Calculated properties

CaNPt [Amm2] by r2SCAN+rVV10 -> E_form -0.75 eV atom⁻¹
Ag2O2Pb [C2/c] by r²SCAN -> magnetic moment per atom 0.00 μ_B/atom
CMgO3 [R32] by r²SCAN (remark: without LO-TO splitting) -> maximum zone-center phonon frequency (no LO-TO splitting) 1428 cm^-1; vs experiment: CMgO3 (R-3c): highest zone-centre phonon 1446 cm⁻¹ (single crystal, Raman)
fluorite-type Ga2Pt, compare: mixture by PBE -> DFT-PBE atomic volume 18.08 A^3/atom, PBE formation energy -0.573 eV atom⁻¹; vs experiment: volume 17.21 Å³/atom (diffraction)
Ba2ZnS3 [Pnma] by HSE06 -> calculated band gap E_g 2.95 eV; vs experiment: band gap 3.18 eV (powder, optical absorption spectrum)
BeCN2 [I-4m2] by r²SCAN -> mean atomic volume 9.4 A^3/atom
Br4Li2Zn [Pmn21] by r2SCAN+rVV10 -> magnetic moment per atom 0.00 μ_B/atom
NaPPdS4 [I4/mcm] by r²SCAN (remark: without LO-TO splitting) -> maximum zone-center phonon frequency (no LO-TO splitting) 583 cm^-1
CuAl2-type FeGe2 by r²SCAN -> mean atomic volume 14.3 A^3/atom
Na3Cd2TaO6 [C2/m] by r²SCAN -> lattice contribution to the thermal conductivity at 300 K, maximized over direction (Boltzmann equation, r2SCAN functional) 4.28 W/(m K), r2SCAN BTE mean free path Λ_50 at 50% thermal conductivity accumulation at 300 K 37.0 nm, isotope-pure κ_ph at T = 300 K, averaged over directions (BTE, r2SCAN) 3.83 W/(m K), four-phonon scattering rate of heat-carrying phonons normalized to their total rate at 300 K (Boltzmann equation, r2SCAN functional) 11 %
S2TlZr [R-3m] by r²SCAN -> crystallographic density D_x 5.69 g cm⁻³, decomposition energy (negative if stable) 39 meV atom⁻¹, density of states at the Fermi level 0.52 per eV per atom
Cl3CuK4 [Pm-3m] by r2SCAN+rVV10 -> calculated band gap E_g 3.03 eV
S2Se4W3 [P-6m2] by r²SCAN (remark: or more) -> maximum directional electron effective mass 50 m_0, effective hole mass m_h* along the direction of largest mass 50 m_0
cubic AsIn [F-43m] by r2SCAN+rVV10 -> mean atomic volume 28.1 A^3/atom; vs experiment: volume 27.79 Å³/atom (diffraction)
Ti4Ru3Cu2 [I4/mmm] by PBE -> mean atomic volume 14.2 A^3/atom
Cl4Se [Fd-3m] by r2SCAN+rVV10 -> magnetic moment per atom 0.00 μ_B/atom
KNaO4S [P3m1] by r²SCAN -> frequency of the highest optical mode at q = 0 neglecting LO–TO splitting 1223 cm^-1
RbAu [Cmcm] by r2SCAN+rVV10 with independent particles and r2SCAN+rVV10's gap -> high-frequency dielectric constant ε_∞ in the independent-particle approximation 11.90, polarization anisotropy of the absorption onset 0.67 eV
BiRbS2 [C2/c] by r²SCAN -> crystallographic density D_x 4.43 g cm⁻³, decomposition energy (negative if stable) 35 meV atom⁻¹, cohesive energy per atom 3.11 eV atom⁻¹
CuSb2Sr [P4/nmm] by r²SCAN -> crystallographic density D_x 6.20 g cm⁻³, decomposition energy (negative if stable) 32 meV atom⁻¹, cohesive energy per atom 3.29 eV atom⁻¹, density of states at the Fermi level 0.44 per eV per atom
Mg2Pd2Sn [R-3m] by r²SCAN -> flat-surface absorptance averaged over the solar spectrum 38 %, quasi-static Q_LSPR (−ε_1/ε_2) at 633 nm 0.10, reflectance at 633 nm 46 %, daylight transmittance at a film thickness of 10 nm 41 %, polarization-dependent reflectance difference (633 nm) 20 points, intermediate-to-maximum principal plasma frequency ratio 1
hexagonal GePd2 by r²SCAN -> r2SCAN resistivity of a square wire of width 8 nm at 300 K 29.6 μΩ-cm
Hg2SrTl [Fm-3m], wavelength: 532, thickness: 10 by PBEsol -> chroma √(a*² + b*²) 9, flat-surface absorptance averaged over the solar spectrum 28 %, daylight transmittance at a film thickness of 10 nm 29 %, width of the hyperbolic energy window 0.00 eV, polarization-dependent reflectance difference (532 nm) 0 points
AgBr [Cmmm] by r²SCAN (remark: without LO-TO splitting) -> maximum zone-center phonon frequency (no LO-TO splitting) 119 cm^-1; vs experiment: AgBr (Fm-3m): highest zone-centre phonon 85 cm⁻¹ (25 K, far-infrared reflection)